DFT results

According to HSE06, ordered Mg0.25Zn0.75Se (P-43m) (using the MgZn3Po4 cell parameters) has a calculated smallest direct gap of 1.271 eV, a mh* (harmonic average over directions) of 0.292 m_e, a c11 of 29.83 GPa, a c12 of -2.69 GPa and a c44 of -27.44 GPa.
According to r2SCAN, BaMgAu (P-62m) (+1.5% [11-20] uniaxial strain) (remark: doubtful: the cells may differ in a second way, such as a distortion that only some of them made, so their differences needn't come from the stated change) has a D(E) averaged from about 0.2 eV below to about 0.2 eV above EF of 0.705 states/eV per atom.
At the optPBE-vdW level, PbO2 (I4_1/amd) ((100) in-plane biaxial strain of +3%, no out-of-plane cell relaxation) shows a D(E) averaged from about 0.2 eV below to about 0.2 eV above EF of 0.766 states/eV per atom, a strain energy per atom of 17.06 meV atom⁻¹ and a mean in-plane normal stress in the tension-positive convention of 5.271 GPa.
According to PBEsol, Mo5Mn3 (P4/mmm) has an average volume per atom of 13.7 Å³/atom.
According to PBEsol, CaZn2O3 (P3m1) has an electron band mass of 0.23 m_e.
According to AM05, TaPd8 (I4/mmm) has an average volume per atom of 14.6 Å³/atom.
At the PBEsol+DMFT level, LaCuO3 (R-3c) (-0.5% isotropic strain within the (0001) plane) shows a largest local d moment surviving at long times in the paramagnet of 0.101 Bohr magnetons, a largest instantaneous d-electron local moment of 0.941 Bohr magnetons and a quasiparticle mass enhancement 1/Z of 1.314.
According to r2SCAN, β-BeO (+1% isotropic strain within the (001) plane) has an average volume per atom of 7.2 Å³/atom. In experiments on unstrained BeO (P42/mnm), the volume is 6.97 Å³/atom (diffraction).